formula & space group & case & theory & remark & result & measured \\
\hline
cubic potassium metaniobate & Pm3̄m, cubic & - & vdW-DF2 & - & formation energy -2.88 eV per atom & KNbO3 (orthorhombic perovskite, Amm2): formation enthalpy = -1336 kJ/mol (powder, 298 K, oxide melt solution calorimetry with thermochemical cycle) \\
altaite (lead monotelluride) & - & after r2SCAN+rVV10 structural relaxation & r2SCANh & - & calculated energy gap 1.38 eV & band gap = 0.32 eV (direct) \\
tetragonal dodecacalcium hepta-aluminate & I4̄, tetragonal & - & r2SCAN meta-GGA & - & cell volume per atom 14.5 Å³ per atom & - \\
tetragonal CsAuI3 perovskite & I4/mmm & - & r2SCAN, corrected for spin-orbit coupling & - & formation energy -0.83 eV per atom & - \\
pyrite-type MnSe2 & Pa-3 & - & r2SCAN0 & in its own antiferromagnetic order & net magnetization 0.00 μB per atom & MnSe2 (P-3m1): saturation moment per atom = 1.3 μB (monolayer, film, approximate, MBE-grown on GaSe-seeded GaAs) \\
full-Heusler Ni₂VSn & - & - & PBE0 & in its own antiferromagnetic order & net magnetization 0.00 μB per atom & - \\
rock-salt SrSe & Fm-3m & - & r2SCAN0 & - & elastic constant C33 107 GPa; elastic constant C44 23.8 GPa; elastic constant C66 23.8 GPa & - \\
rutile manganous fluoride & - & - & BLYP & - & total (electronic + ionic) dielectric constant 9.5 & - \\
pyrochlore Y2Ti2O7 & Fd-3m & on the r2SCAN structure & HLE17 & - & calculated minimum direct energy gap 2.96 eV & - \\
orthorhombic aluminum oxide chloride & Pmmn, orthorhombic & - & GGA-PBE & - & formation energy -2.35 eV per atom & formation enthalpy = -794.8 kJ/mol, or -2.746 eV/atom (powder, 298 K, solution calorimetry) \\
yttrium hypocarbide electride & R3̄m, rhombohedral & - & rVV10 & - & formation energy -0.28 eV per atom & - \\
CaC2-type lutetium dicarbide & I4/mmm, tetragonal & - & MS2 & - & formation energy -0.16 eV per atom & formation enthalpy = -117 kJ/mol (298 K) \\
ErPt2 & Fd-3m & - & PBE+D3 & - & a-axis length 7.577 Å & a = 7.575 Å (diffraction) \\
Mg3Sb2 & P-3m1 & - & HSE06 hybrid DFT & - & calculated minimum direct energy gap 1.75 eV & - \\
tetragonal Ba₂ZrS₄ & I4/mmm, tetragonal & - & revTPSS & - & calculated energy gap 0.64 eV & - \\
orthorhombic MoPt & Pmma, orthorhombic & - & PBE+D3 & - & a-axis length 4.460 Å; b-axis lattice constant 2.722 Å; length of lattice vector c 4.919 Å & a = 4.475, b = 2.729, c = 4.914 Å (on the paper's own axes) \\
tetragonal strontium dioxide & I4/mmm, tetragonal & - & revPBE+D3 & - & cell volume per atom 14.2 Å³ per atom & volume = 13.76 Å³/atom (diffraction) \\
CsErZnTe3 & Cmcm & - & B3LYP & 4f levels left out & calculated energy gap 2.59 eV & band gap = 2.12 eV (orthorhombic, approximate) \\
B2 ScIr & Pm-3m & - & AM05 & - & net magnetization 0.00 μB per atom & - \\
ScAu & Pm-3m & - & HSE06 hybrid DFT & - & cell volume per atom 19.5 Å³ per atom & volume = 19.14 Å³/atom (diffraction) \\
cubic calcium difluoride & Fm3̄m, cubic & - & r2SCAN+rVV10 & - & formation energy -4.29 eV per atom & formation enthalpy = -290.2 kcal/mol (291 K, precipitated) \\
BN & F-43m & - & PBE0 & - & cell volume per atom 5.8 Å³ per atom & volume = 5.91 Å³/atom (diffraction) \\
Pb3O4 & P42/mbc & - & LAK & - & a-axis length 9.026 Å; length of lattice vector c 6.738 Å & a = 8.815, c = 6.565 Å (minium) \\
sinoite (disilicon dinitride oxide) & - & - & r2SCAN meta-GGA & - & cell volume per atom 11.8 Å³ per atom & volume = 11.81 Å³/atom (diffraction) \\